DFT results

revPBE run on Zr₂CN [C2/m, no. 12], -0.8% axial strain in the [010] direction finished: calculated E_gap = 0.00 eV
GGA-PBEsol run on TlRbH₂ [P4/mmm, no. 123] (remark: without LO-TO splitting) finished: maximum zone-center phonon frequency (no LO-TO splitting) = 707 cm⁻¹
PET-MAD-S 1.6 (machine-learned potential) run on PdIn [Pm-3m] finished: volume = 17.6 A^3/atom
GGA-PBEsol run on Pb₂HfTiO₆ [R3m, no. 160], +1.5% equibiaxial strain in (11-20), other strain components zero finished: average electron effective mass = 1.18 mₑ
GGA-PBEsol run on Ge₂ZnH₆ [I4/mmm, no. 139] finished: E_form = 0.47 eV atom⁻¹
r²SCAN run on LiNbO₃ [Cmcm, no. 63] (remark: doubtful: it includes the strain energy of another functional's geometry) finished: ΔE relative to R3c = 158.1 meV/atom
GGA-PBEsol run on ordered NiGe₀.₂₅Si₀.₇₅ [Amm2, no. 38], (001) in-plane biaxial strain of +1.5% finished: volume = 12.0 A^3/atom
PET-OMat-S (machine-learned potential) run on GeInSbTe₄ [I-4m2, no. 119] (remark: without LO-TO splitting) finished: maximum zone-center phonon frequency (no LO-TO splitting) = 152 cm⁻¹
r²SCAN run on MgSiN₂ [P3m1, no. 156] finished: wavenumber of the lowest-lying optical phonon at the Brillouin zone centre (negative if imaginary) = 219.2 cm⁻¹
LDA run on Hf₃Ta₂Ga₃ [P6₃/mcm, no. 193] finished: ρ_calc = 13.16 g cm⁻³, average distance from each atom to its closest neighbor = 2.687 Å, unit-cell parameter a = 7.762 Å, unit cell dimension c = 5.354 Å, avg. NN distance at the Ta site (8 neighbors) = 2.718 Å
GGA-PBE run on Rb2PbSnI6 [P4/mmm] finished: E_form = -1.03 eV atom⁻¹
LAK run on Al₂B₃Sb₅ [R3m, no. 160] (remark: doubtful: it includes the strain energy of another functional's geometry) finished: E_form = 0.29 eV atom⁻¹
optB88-vdW run on Fe₄CoPt₂Ni [Cm, no. 8], -2.25% equibiaxial strain in (001), other strain components zero finished: net magnetic moment μ = 1.59 μB/atom
LAK run on HfNbSi4 [Amm2] finished: electronic density of states near the Fermi level (within about 0.2 eV) = 0.390 states/eV per atom
r2SCAN+D3(BJ) run on trigonal Se finished: volume = 27.0 A^3/atom; vs lab value: volume 27.26 Å³/atom (diffraction)
SevenNet-l3i5 (machine-learned potential) run on CuGaS2 [R-3m], +1.5% biaxial strain in the (0001) plane finished: strain energy per atom = 3.253 meV/atom, average in-plane normal stress (+ tensile, − compressive) = 2.138 GPa